DFT results

MgCo7O8 [P3m1], +1.5% uniaxial strain along [0001] by PBEsol+U (remark: not the ground state) → total magnetic moment per atom 1.31 Bohr magnetons per atom
rutile vanadium dioxide [P4_2/mnm, #136], fixed GeO2 cell by DFT-PBE → D(E) averaged from about 0.2 eV below to about 0.2 eV above EF 0.570 states/eV per atom, spin polarization near the Fermi level 99.56 %, maximum local spin moment 1.052 μB
rhombohedral Ni2STe [R3m, #160] by PBE+D3(BJ) → D(E) averaged from about 0.2 eV below to about 0.2 eV above EF 0.588 states/eV per atom, mean Fermi speed 5.088 10⁵ m/s
zincblende SiGe, biaxially strained by +0.8% in the (001) plane by GW (G0W0@PBE) → calculated electronic band gap 0.88 eV [observed: Si0.5Ge0.5 (alloy, amorphous): optical gap 1.45 eV (film, hydrogenated a-Si,Ge:H, about 50 at.% Ge, glow discharge, Tauc plot)]
Bi4SeS5, freestanding sheet by rev-vdW-DF2 (remark: doubtful) → E_vac − E_VBM 6.61 eV
hexagonal Cr3Ge2 [P-6m2, #187] by DFT (LDA) → enthalpy of formation 0.04 eV per atom
BAlN2 [P-4m2], -1.5% biaxial strain in the (001) plane, other dimensions held by DFT-PBEsol → calculated electronic band gap 3.00 eV
InGa2N3 [Imm2] by DFT-PBEsol → compression modulus 168 GPa
MoW2S6, freestanding sheet, biaxially strained in plane by +0.5% by DFT-PBEsol → calculated direct gap Eg,dir 1.787 eV
InGaS3 [R-3], +1.5% uniaxial strain along [0001] by r2SCAN+D3(BJ) → calculated direct gap Eg,dir 1.228 eV [observed: unstrained InGaS3 (P61): band gap 2.73 eV (imaging spectroscopic ellipsometry)]
layered lithium nickel oxide by DFT (LDA) → D(E) averaged from about 0.2 eV below to about 0.2 eV above EF 0.612 states/eV per atom, mean Fermi speed 1.627 10⁵ m/s, spin polarization near the Fermi level 98.41 %, maximum local spin moment 0.721 μB
ZrSn3S8, sheet, -1.2% biaxial strain in its plane by DFT (LDA) → electron band mass 0.34 m₀